Simulation summary

compound  space group  system  experiment  method  volume [Å3/atom]
Au2CdSiTe4  I-42m  -  -  N12  30.4
cubic Laves phase ZrCo$_{2}$  -  -1.6% [001] uniaxial strain  unstrained ZrCo2 (Fd-3m): volume 13.89 Å³/atom (diffraction)  DFT (PBEsol)  13.0
Na3Sc2AlSb3H3  R3  -  -  DFT (r2SCAN)  22.4
intermetallic Ta$_{2}$W$_{2}$Cu  C2/m  -  -  DFT (r2SCAN)  16.1
ordered Al$_{0.625}$In$_{0.375}$  Amm2  -  -  vdW-DF-C09  21.6
In$_{5}$GaAs$_{2}$Bi$_{4}$  C2  -  -  hybrid DFT (HSE06)  33.7
Li2YBiTe4  P2/m  -  -  DFT (PBEsol)  28.1
Mo3Rh2Co  P-6m2  at 8 GPa  -  DFT (r2SCAN)  13.7